DFT results

Task: estimate the DFT-r2SCAN result for orthorhombic Zr$_2$Ni$_3$ in Cmcm.
Answer: volume 15.0 Å³ per atom

Task: estimate the DFT-HSE06 result for tetragonal BaAgSeF in P4/nmm.
Answer: volume 22.6 Å³ per atom

Task: estimate the r2SCAN+rVV10 result for orthorhombic La$_4$GeTe$_3$ in Cmmm.
Answer: volume 33.2 Å³ per atom

Task: estimate the vdW-DF3-opt2 result for tetragonal ZnBeO$_2$ in I$\bar{4}$2d.
Answer: volume 9.1 Å³ per atom

Q: What does DFT-r2SCAN give for orthorhombic K$_2$Zn$_6$O$_7$ in Pnnm?
A: The volume is 13.0 Å³ per atom.
As measured, K2Zn6O7 (P42nm) has a volume of 13.20 Å³/atom (diffraction).

Task: estimate the DFT-r2SCAN result for wurtzite-derived Zn2SbN3 in Cmc21.
Answer: volume 12.9 Å³ per atom

Task: estimate the r2SCAN+rVV10 result for claudetite II (arsenic trioxide) in P2$_1$/c.
Answer: volume 16.0 Å³ per atom
Experimentally, it has a volume of 16.34 Å³/atom (298 K, diffraction).

Task: estimate the DFT-r2SCAN result for rhombohedral Tm$_3$CrO$_6$ in R$\bar{3}$.
Answer: volume 12.8 Å³ per atom

Q: What does DFT-r2SCAN give for VCoB3 in Cmcm?
A: The volume is 7.7 Å³ per atom.
In experiments on VCoB3 (Cmcm), the volume is 7.95 Å³/atom (diffraction).

Task: estimate the DFT-r2SCAN result for NaAlS2 in I-42d.
Answer: volume 22.5 Å³ per atom

Q: What does r2SCANh give for rhombohedral Ba$_4$Nb$_2$WO$_{12}$ in R$\bar{3}$m?
A: The volume is 14.3 Å³ per atom.

Task: estimate the DFT-HSE06 result for orthorhombic strontium tellurate (SrTeO$_4$) in Pbcn.
Answer: volume 15.4 Å³ per atom
Measurements on it find a volume of 15.40 Å³/atom (295 K, diffraction).

Task: estimate the DFT-r2SCAN result for Co5Ga in P-62m.
Answer: volume 11.1 Å³ per atom

Q: What does DFT-r2SCAN give for corundum-type Mg$_4$Nb$_2$O$_9$?
A: The volume is 10.8 Å³ per atom.
Measurements on it find a volume of 10.79 Å³/atom (diffraction).

Q: What does DFT-r2SCAN give for rhombohedral AlGeO$_2$ in R$\bar{3}$m?
A: The volume is 10.8 Å³ per atom.

Q: What does DFT-r2SCAN give for tetragonal Ag$_2$SiP$_2$ in I$\bar{4}$2d?
A: The volume is 18.8 Å³ per atom.